crystal, symmetry, case, theory, remark, result, experiment
Cd2Zn2S3Te, R3m, -, HSE06 hybrid DFT, -, theoretical minimum direct band gap 0.518 eV, -
rhombohedral BaB2HfO6, #148, +1% uniaxial strain parallel to [11-20], HSE06 hybrid DFT, -, theoretical minimum direct band gap 6.611 eV; strain-induced change in total energy 0.718 meV per atom; uniaxial stress σ (positive in tension) 1.797 GPa, -
CaInSe2, P4/mmm, -, DFT (PBEsol), -, N(E) within ~0.2 eV of E_F 0.279 states/eV per atom; mean Fermi speed 7.454 10⁵ m/s; Hill shear modulus 21.21 GPa; aggregate Young's modulus Y (VRH) 56.36 GPa; single-crystal elastic constant C11 86.62 GPa; single-crystal elastic constant C12 42.44 GPa, -
tetragonal Rb2FeBr4, #139, -, HSE06 hybrid DFT, not the ground state, enthalpy of formation -1.6 eV/atom, -
orthorhombic Ta2NbWCu2, #65, in the unit cell of Ta2NbWRu2, r2SCAN meta-GGA, -, N(E) within ~0.2 eV of E_F 0.600 states/eV per atom; unscreened plasma energy averaged over polarisation directions 3.816 eV; orientation-averaged ρλ product 14.03 10⁻¹⁶ Ω m², -
cubic TiTaCr4, #216, -, DFT (PBEsol), -, enthalpy of formation -0.1 eV/atom, -
monoclinic Nb9Fe2Ru, #12, +1% (001) biaxial strain, r2SCAN+SOC, -, N(E) within ~0.4 eV of E_F 0.693 states/eV per atom; strain-induced change in total energy 2.958 meV per atom; mean in-plane stress (negative in compression) 2.873 GPa, -
rhombohedral zinc cyanamide (ZnCN2), #166, -, DFT (PBEsol), -, enthalpy of formation 0.0 eV/atom, -
Mg2Zn2SnSiO8, C2/m, -, r2SCAN+rVV10, -, cell volume per atom 10 Å3/atom, -
tetragonal Bi3O4Br, #123, -, PBEsol+D3, -, enthalpy of formation -1.4 eV/atom, -
tetragonal PdNi2Tl, #123, -, MACE-MPA-0 (machine-learned potential), -, bulk elastic modulus 123 GPa, -
orthorhombic nickel monosilicide (NiSi), #59, applied [001]–[010] shear of +1.12%, MS-B86bl, -, N(E) within ~0.2 eV of E_F 0.266 states/eV per atom; mean Fermi speed 5.915 10⁵ m/s; strain-induced change in total energy 0.572 meV per atom; shear stress σ_s 1.455 GPa, -
Ga4NP2Sb, P3m1, +1% uniaxial strain along [1-100], vdW-DF2, -, N(E) within ~0.2 eV of E_F 0.114 states/eV per atom, -
GaB2, P6/mmm, -, DFT (PBEsol), -, min. optical phonon freq. at Γ (imag. as negative) 111.3 cm-1, -
orthorhombic CaGeSi, #74, -, DFT (PBEsol), -, cell volume per atom 19 Å3/atom, -
monoclinic Ca2MgS3, #9, -, DFT (PBEsol), without LO-TO splitting, highest phonon wavenumber at q = 0 (without LO–TO splitting) 313 cm-1, -
monoclinic Rh3Cu6In2Sn, #12, -, DFT-LDA, doubtful: it includes the strain energy of another functional's geometry, ΔH_mix relative to RhCu2In (P4/mmm) and RhCu2Sn (P4/mmm) -8.981 meV per atom, -
monoclinic ordered Cd0.5Zn0.5Se0.75Te0.25, #5, -, r2SCAN meta-GGA, -, electron effective mass 0.10 m_0, -
monoclinic Sc4SbTe4, #12, -, r2SCAN meta-GGA, without LO-TO splitting, highest phonon wavenumber at q = 0 (without LO–TO splitting) 230 cm-1, -
rhombohedral Sb4Se3, #166, -, PBEsol+D3(BJ), -, N(E) within ~0.4 eV of E_F 0.125 states/eV per atom, -
tetragonal ScTaP, #129, -, MACE-MPA-0 (machine-learned potential), -, min. optical phonon freq. at Γ (imag. as negative) 113.8 cm-1, -
trigonal HfW4Se10, #164, -, GFN1-xTB (tight binding), -, single-crystal elastic constant C33 71.37 GPa; single-crystal elastic constant C44 18.90 GPa; Poisson's ratio ν_H in the Hill approximation 0.248, -
tetragonal KS8, #119, -, r2SCAN meta-GGA, -, N(E) within ~0.4 eV of E_F 0.392 states/eV per atom, -
rhombohedral ordered Mg0.5Zn0.5S, #160, -, TM, -, theoretical minimum direct band gap 2.651 eV, -
tetragonal LiMn2GaO4, #121, -, r2SCAN meta-GGA, not the ground state, magnetic moment per atom 1.2 μ_B/atom, -
orthorhombic ordered In0.2Ga0.8Sb0.6P0.4, #44, -, PET-MAD-S 1.6+D3(BJ) (machine-learned potential), -, bulk elastic modulus 58 GPa, -
hexagonal Ti2S, #194, -, HSE06 hybrid DFT, -, cell volume per atom 16 Å3/atom, Ti2S (Pnnm): volume 14.72 Å³/atom (diffraction)
trigonal GaAl5, #164, -, DFT (PBEsol), -, lattice constant a 2.863 Å; unit-cell edge length c 13.81 Å; ρ 3.467 g/cm3; mean NN distance 2.830 Å, -
trigonal AsSeCl, #156, -1.5% (0001) biaxial strain, PET-MAD-S 1.6+D3(BJ) (machine-learned potential), -, cell volume per atom 23 Å3/atom, -
triclinic ZnScGaSe3Te, #1, -, LAK, doubtful: it includes the strain energy of another functional's geometry, enthalpy of formation -1.0 eV/atom, -
tetragonal Mg2HfZn3, #123, -, HSE06 hybrid DFT, -, N(E) within ~0.2 eV of E_F 0.304 states/eV per atom, -
rhombohedral Sc3As2, #166, -, r2SCAN-L, -, cell volume per atom 22 Å3/atom, Sc3As2 (Pnma): volume 20.49 Å³/atom (diffraction)